{"formula": "Ca2SF2", "sg": "P-3m1", "xc": "HSE06", "bulk modulus [GPa]": 70}
{"formula": "Mg2Zn2CdSe4Te", "sg": "Cm", "case": "R3m order with 40% unlike pairs", "xc": "PBEsol", "computed band gap [eV]": 0.48}
{"formula": "Li4OBr2", "sg": "I4/mmm", "case": "+2% biaxial strain in the (110) plane, other dimensions held", "xc": "revTPSS", "hole mass (harmonic mean over directions) [m_e]": 1.880}
{"formula": "C18H12F4", "sg": "P-1", "case": "-1% uniaxial strain along [010]", "xc": "r2SCAN+D3(BJ)", "remark": "doubtful", "mean electron effective mass [m_e]": 2.03}
{"formula": "Ti3Mo2C2N3", "sg": "R3m", "case": "at 5 GPa", "xc": "BEEF-vdW", "density of states within about 0.2 eV of the Fermi level [states/eV per atom]": 0.509}
{"formula": "bilayer strontium ruthenate", "sg": "I4/mmm", "xc": "r²SCAN", "volume [Å³/atom]": 13.2, "lab value": "volume 12.96 Å³/atom (diffraction)"}
{"formula": "LaPd4Ga", "sg": "Cmmm", "xc": "r²SCAN", "lattice constant a [Å]": 5.606, "lattice constant b [Å]": 8.752, "lattice constant c [Å]": 4.447, "density [g/cm³]": 9.655, "mean distance to the nearest neighbour [Å]": 2.671}
{"formula": "SnZn3S2Se2", "sg": "Cmm2", "xc": "PBEsol+D3", "remark": "doubtful: it includes the strain energy of another functional's geometry", "formation energy [eV/atom]": -0.56}
{"formula": "In6AsS4", "sg": "Cmcm", "xc": "SevenNet-l3i5 (machine-learned potential)", "bulk modulus [GPa]": 21}
{"formula": "Zr2Ti2BiSb", "sg": "I4mm", "xc": "r²SCAN", "formation energy [eV/atom]": -0.55}
{"formula": "Cu2TeBr6", "sg": "R-3", "xc": "rev-vdW-DF2", "lattice constant a [Å]": 6.798, "lattice constant c [Å]": 19.02, "density [g/cm³]": 4.804, "mean distance to the nearest neighbour [Å]": 2.407}
{"formula": "MnPd2Al4", "sg": "R-3m", "case": "spins ferromagnetic", "xc": "HSE06", "density of states within about 0.4 eV of the Fermi level [states/eV per atom]": 0.225, "spin polarisation near the Fermi level [%]": 17.82, "largest spin moment on one atom [μB]": 3.920}
{"formula": "Li2CaZrAs4", "sg": "P4mm", "case": "+1.5% biaxial strain in the (110) plane, other dimensions held", "xc": "PBEsol", "density of states within about 0.2 eV of the Fermi level [states/eV per atom]": 0.337, "energy relative to the unstrained cell [meV/atom]": 3.697, "mean in-plane stress, positive in tension [GPa]": 2.141}
{"formula": "HfZrTi2Cu4Si8", "sg": "I4mm", "case": "+4.5% shear strain between [110] and [001]", "xc": "r²SCAN", "mean distance to the nearest neighbour [Å]": 2.479, "shortest distance from Ti to its first shell of neighbours [Å]": 2.614, "longest distance from Ti to its first shell of neighbours [Å]": 2.951}
{"formula": "HgZn6S7", "sg": "R3m", "xc": "r²SCAN", "hole mass (harmonic mean over directions) [m_e]": 0.600}
{"formula": "trinickel tetraselenide", "sg": "R-3m", "xc": "r2SCAN+rVV10", "volume [Å³/atom]": 17.2, "lab value": "Ni3Se4 (C2/m): volume 16.79 Å³/atom (diffraction)"}
{"formula": "TaTiW2", "sg": "Pm-3m", "xc": "PET-OMat-S (machine-learned potential)", "bulk modulus [GPa]": 201}
{"formula": "NbCo2Pb", "sg": "Fm-3m", "case": "on the lattice of NbCo2Sn", "xc": "PBEsol", "net magnetic moment [μB/atom]": 0.37}
{"formula": "Y2AuPt3", "sg": "P4mm", "xc": "PBEsol", "computed band gap [eV]": 0.00}
{"formula": "Ag2SiS3", "sg": "P2_1/c", "case": "+1% uniaxial strain along [010]", "xc": "r²SCAN", "longest distance from Si to its first shell of neighbours [Å]": 2.180, "mean transverse strain [%]": -0.391}
{"formula": "Nb2S5", "sg": "Pnma", "xc": "PBEsol", "volume [Å³/atom]": 23.8}
{"formula": "Hg2ZnTe3", "sg": "I4/mmm", "xc": "r²SCAN", "volume [Å³/atom]": 26.8}
{"formula": "Al2S2Se", "sg": "I41md", "xc": "r²SCAN", "computed smallest direct gap [eV]": 3.419}
{"formula": "CoPtNi2", "sg": "P4/mmm", "xc": "PET-OMat-S (machine-learned potential)", "remark": "without LO-TO splitting", "highest zone-center phonon frequency [cm-1]": 239}
{"formula": "USn3", "sg": "P4/mmm", "case": "+1.5% biaxial strain in the (110) plane", "xc": "PBEsol", "volume [Å³/atom]": 24.1, "lab value": "unstrained USn3 (Pm-3m): volume 24.38 Å³/atom (diffraction)"}
{"formula": "Nb3C4", "sg": "Immm", "xc": "r²SCAN", "volume [Å³/atom]": 10.4}
{"formula": "HgMoO4", "sg": "C2/c", "xc": "r²SCAN", "mean electron effective mass [m_e]": 0.77}
{"formula": "YbPd3B", "sg": "Pm-3m", "xc": "PBEsol", "remark": "doubtful", "density of states within about 0.2 eV of the Fermi level [states/eV per atom]": 0.735}
{"formula": "ZrTiS4", "sg": "P2/m", "xc": "optB88-vdW", "volume [Å³/atom]": 21.3}
{"formula": "AgGa2PSe2", "sg": "I-4m2", "xc": "PET-OMat-S (machine-learned potential)", "shear modulus (Hill average) [GPa]": 24.21, "Young's modulus (Hill average) [GPa]": 63.52, "elastic constant C11 [GPa]": 95.49, "elastic constant C12 [GPa]": 26.31, "elastic constant C13 [GPa]": 44.43, "elastic constant C33 [GPa]": 85.36}
{"formula": "HfCr4In3", "sg": "P4/mmm", "xc": "PBEsol", "net magnetic moment [μB/atom]": 1.26}
{"formula": "VSi2C3", "sg": "Cmc2_1", "case": "Cmc21 order with 56% unlike pairs", "xc": "optB86b-vdW", "computed band gap [eV]": 0.00}